Simulation summary

At the DFT (PBEsol) level, CsRbLiInCl6 (#216) shows an electron effective mass of 0.48 m_e.
At the r2SCAN meta-GGA level, a carbon substitutional on boron in Mo3B (#63) (1 out of 6) shows a substitution energy of 1.07 eV.
When bulk Si (diamond, Fd-3m) is measured, the band gap is 1.11 eV (298 K). At the HSEsol level, the (111) surface of diamond cubic Si (Fd-3m) (9.4 Å film, hydrogen-capped) shows a theoretical band gap of 1.71 eV.
At the r²SCAN+D3(BJ)-ATM level, Sc4AlInN6 (#6) (remark: doubtful: it includes the strain energy of another functional's geometry) shows a formation energy of -1.66 eV/atom.
In the lab, In2O3 (Ia-3) shows an electron affinity of 4.5 eV. At the DFT (PBEsol) level, the (0001) surface plane of corundum-type In2O3 (#167) (film thickness 7.3 Å) shows an electron affinity of 5.11 eV.
When Mo0.5W0.5Se2 (monolayer, P63/mmc) is measured, the optical gap is 1.57 eV (monolayer, 300 K, photoluminescence). According to PBE+D3(BJ), V substituting for Mo in WMoSe4 (C2/m) (1 in 4) (remark: doubtful: the moment doesn't fit the electron count, so bands are partly filled on this k-mesh) has a theoretical widest gap near the Fermi level of 0.606 eV and a theoretical gap between filled and empty levels of 0.000 eV.
At the HSE06 hybrid DFT level, CsInO2 (#194) shows a theoretical widest gap near the Fermi level of 3.614 eV and a theoretical gap between filled and empty levels of 3.614 eV.
According to DFT (PBEsol), the (11-20) surface of InAlN2 (R-3m) (9.2 Å film) has a surface energy of 1.96 J/m2.
According to TPSS, NbMoCSi (#156) (remark: doubtful: the average over energy may be far from the value at the Fermi level itself, and can even change the other way) has a density of states within about 0.4 eV of the Fermi level of 0.604 states/eV per atom.
At the HSE06@PBE level, an isolated sheet of Bi2Sb2SeTe5 (#6) (1 ML) shows a theoretical band gap of 1.21 eV.
According to DFT (PBEsol), the (010) surface plane of 1T'-TaTe2 (#12) (film thickness 7.2 Å) has a density of states within about 0.4 eV of the Fermi level of 0.514 states/eV per atom.
According to DFT-LDA, the (010) surface plane of Li4AlTaO6 (#38) (film thickness 5.2 Å) has an electron affinity of 2.43 eV.
At the r2SCAN meta-GGA level, a (001) film of Ag (about 10 Å thick, with Fe for the outermost Ag) shows a work function of 4.32 eV.
According to DFT (PBE), Mn substituting for Cr in C15 NbCr2 (Fd-3m) (1 in 16) (remark: doubtful) has a density of states within about 0.4 eV of the Fermi level of 1.094 states/eV per atom.
At the r2SCAN meta-GGA level, a selenium substitutional on nitrogen (3-fold site) in V2SiN2S2 (#187) (biaxially strained by -2.4% in the ordered crystal's own (0001) plane, 1 out of 8) (remark: doubtful: it includes the strain energy of another functional's geometry) shows a substitution energy of 8.12 eV.
According to DFT (PBE), the (100) surface plane of Hf4PtCd (#12) (film thickness 5.8 Å) has a density of states within about 0.2 eV of the Fermi level of 2.126 states/eV per atom.
At the DFT (PBEsol) level, the (100) surface plane of AgCuIn2S4 (#82) (film thickness 5.6 Å) shows an ionization potential of 5.11 eV.
At the PET-OMAD-S (machine-learned potential) level, the (110) surface plane of NbTaMo2 (#225) (film thickness 9.0 Å) shows a surface energy of 2.79 J/m2.
According to SevenNet-l3i5 (machine-learned potential), the neutral oxygen interstitial in C15 CaAl2 (#227) (24-atom host supercell, Al-rich regime) has a formation energy of -3.67 eV.
According to DFT (PBE), a neutral gold-on-aluminum antisite defect in MgAu2Al (#194) (32-atom supercell) has a mean outward shift of the defect site's first shell of neighbours of 0.131 Å and a largest shift of a host atom of 0.131 Å.
At the HSE03 level, Li12Cl9I2Br (#12) (remark: doubtful: it includes the strain energy of another functional's geometry) shows an energy of mixing from Li4Cl3Br and Li4Cl3I in the R-3m structure of 0.986 meV/atom.
At the r²SCAN+D4 level, the (11-20) surface plane of MgCdS2 (#156) (film thickness 4.0 Å) shows a theoretical smallest direct gap of 3.401 eV.
At the PBE+D3(BJ) level, ReSSe (P-1) shows a lattice constant a of 6.455 Å, a lattice constant b of 6.556 Å, a lattice constant c of 6.924 Å, a density of 8.700 g/cm³, a mean distance to the nearest neighbour of 2.412 Å and a mean spacing of the layers of 6.094 Å.
At the DFT (PBE) level, a neutral antimony vacancy in a sheet of CdSbSe3 (30-atom supercell) shows a work function of 5.76 eV.
As measured, LaAlO3 (R-3c) has a formation enthalpy of -1801.6 kJ/mol (perovskite, 298 K). At the LAK level, rhombohedral LaAlO3 shows a formation energy of -3.67 eV/atom.
At the HSE03 level, an isolated sheet of Tl2O (#166) (2 monolayers) shows a theoretical band gap of 1.21 eV.
According to r²SCAN+SOC, the (100) surface of ThPt2Si2 (P4/nmm) (8.5 Å film) has a density of states within about 0.2 eV of the Fermi level of 0.530 states/eV per atom.
When GaSe (monolayer, P-6m2) is measured, the band gap is 3.5 eV (monolayer, film, scanning tunnelling spectroscopy). According to HSE06@PBE, an isolated sheet of ε-GaSe (4 monolayers) has a theoretical band gap of 1.77 eV.
According to DFT-LDA, a tin substitutional on aluminum (site 5 of 5) in GaAl5N6 (#8) (x_Sn = 10%) has a theoretical widest gap near the Fermi level of 2.764 eV and a theoretical gap between filled and empty levels of 0.000 eV.
As measured, CdTe (P63mc) has a band gap of 1.47 eV (film, UV-Vis absorption). At the PBE0@PBE level, wurtzite CdTe shows a theoretical band gap of 2.21 eV.
According to r2SCAN meta-GGA, the (11-20) surface plane of TlAlPAs (#156) (film thickness 8.2 Å) has a surface energy of 0.44 J/m2.
According to DFT-LDA, the (110) surface plane of AlTaO4 (#12) (film thickness 10.9 Å) (remark: doubtful: it includes the strain energy of another functional's geometry) has a surface energy of 1.17 J/m2.